Computed values

Task: estimate the HSEsol result for PbSb2O6-type SrSb2O6.
Answer: computed band gap 4.63 eV
When SrSb2O6 (P-31m) is measured, the band gap is 5.0 eV (powder, optical).

Q: What does PBE+D3 give for a 2D sheet of Janus SnSSe (1 layer)?
A: The computed band gap is 0.98 eV.
Experiment gives SnSSe (alloy, P-3m1) a band gap of 1.59 eV (nanostructure, diffuse reflectance).